wurtzite AlN (space group P63mc), (10-10) surface, 10.8 Å film / PBE+D3 / ionization energy: 5.6 eV [experimental value: AlN (P63mc): ionisation energy 9.5 eV (air-exposed epitaxial film, unchanged after sputter and anneal, synchrotron ARUPS)]
ordered InP0.5As0.5 (space group P3m1), (11-20) surface, d_slab = 8.4 Å / GGA-PBE / ionization energy: 5.2 eV
Bi3SbTe6, neutral Sb-on-Bi antisite (site 1 of 3) in a sheet, 20-atom cell / GGA-PBE / ionization energy: 5.2 eV
InNbP2Br2 (space group Pm), sheet, 2 layers / DFT-LDA (remark: doubtful) / ionization energy: 6.0 eV
ordered Mg0.8Zn0.2S (space group C2/m), (100) surface, d_slab = 5.3 Å / GGA-PBE / ionization energy: 5.0 eV
tetragonal silicon(IV) sulfide, (110) surface, d_slab = 8.0 Å / GGA-PBE / ionization energy: 6.8 eV
SnHfO4 (space group Cmmm), (010) surface, d_slab = 10.4 Å / GGA-PBEsol / ionization energy: 6.9 eV
ZrGeTe4 (space group Cmc21), (110) surface, 11.6 Å film / PW91 / ionization energy: 4.6 eV
w-boron nitride (space group P63mc), (10-10) surface, d_slab = 8.8 Å / HSE06@PBE / ionization energy: 7.2 eV
copper indium selenide (CuInSe2) (space group P3m1), (11-20) surface, d_slab = 6.1 Å / GGA-PBE / ionization energy: 5.0 eV [experimental value: CuInSe2 (I-42d): ionisation energy 5.65 eV (single crystal, (011) face, photoelectron spectroscopy)]
InSc5N6 (space group C2/m), (100) surface, d_slab = 14.3 Å / GGA-PBEsol / ionization energy: 3.5 eV
KCNS (space group Pbcm), (010) surface, d_slab = 16.4 Å / GGA-PBEsol / ionization energy: 5.9 eV
ordered Sn0.5Ge0.5Se0.5Te0.5 (space group R3m), (11-20) surface, d_slab = 6.3 Å / DFT-LDA / ionization energy: 4.7 eV
monoclinic ZrO2 (space group P21/c), (001) surface, 10.6 Å film / GGA-PBEsol (remark: doubtful: a label or description may not fit the structure that was computed) / ionization energy: 7.2 eV
diarsenic trisulfide (As2S3), V_S (q = 0) center (site 2 of 2) in a sheet, 30 atoms per supercell / GGA-PBEsol / ionization energy: 5.8 eV
GeSi2 (space group C2/m), (100) surface, hydrogen-terminated film, 17.5 Å thick / optB88-vdW / ionization energy: 4.8 eV